Simulation summary

Be24HfMn [C2/m] was studied in PBEsol (remark: doubtful: it includes the strain energy of another functional's geometry), where its formation energy equals -0.09 eV per atom.
The (001) surface of LiNiO2 [I41/amd] (6.3 Å film) was studied in PBE, where its density of states within about 0.2 eV of the Fermi level equals 0.529 states/eV per atom.
Within PBEsol, the point defect v<sub>In</sub><sup>×</sup> (site 2 of 4) in In<sub>4</sub>Ga<sub>3</sub>P<sub>6</sub>As [Cm] (28-atom simulation cell, with respect to the elemental phases) is found to have a formation energy of 4.02 eV.
Within LDA, a 2D form of alpha-GeS (thickness of 4 layers) is found to have an electron affinity of 3.87 eV. Experimentally, GeS (Pnma) has an electron affinity of 4.11 eV (photoemission ionisation energy minus band gap).
the (001) ZnSn<sub>2</sub>O<sub>5</sub> surface [Cmcm] (t<sub>film</sub> = 10.4 Å) was studied in HSE06@PBE, where its ionization potential equals 8.01 eV.
Within PBEsol, a sheet of SnGeSSe (remark: doubtful) is found to have an electron affinity of 3.43 eV.
Within LDA, the (11-20) Ga<sub>2</sub>AsBi surface [P3m1] (t<sub>film</sub> = 6.5 Å) is found to have an ionization potential of 4.74 eV.
Within r2SCAN, the (0001) Mn<sub>3</sub>Sn surface [P6<sub>3</sub>/mmc] (t<sub>film</sub> = 6.4 Å) is found to have a density of states within about 0.2 eV of the Fermi level of 0.899 states/eV per atom, a spin polarisation near the Fermi level of -43.71 % and a largest spin moment on one atom of 3.498 μB.
Within PBEsol, TiNbAl<sub>6</sub> [P4/mmm] is found to have a density of states within about 0.4 eV of the Fermi level of 0.326 states/eV per atom.
Within RPBE, a neutral P vacancy (site 2 of 4) in In5GaP4As2 [P1] (24-atom cell, from the pure elements) (remark: doubtful: it includes the strain energy of another functional's geometry) is found to have a formation energy of 1.63 eV.
Within PBE+D3(BJ), Sb substituting for Se in trigonal Se [P3221] (1 in 27) is found to have a lattice constant a of 4.090 Å, a lattice constant c of 5.114 Å, a mean distance from the doped site to its 2 nearest neighbours of 2.654 Å and a change in volume per atom of -0.643 %.
Within LDA, the point defect Zr<sub>Hf</sub> in HfFe<sub>2</sub> [Fd-3m] (x_Zr = 25%) is found to have a density of states within about 0.4 eV of the Fermi level of 1.240 states/eV per atom, a spin polarisation near the Fermi level of -13.95 %, a net spin moment of the cell of 7.449 μB and a largest spin moment on one atom of 1.070 μB.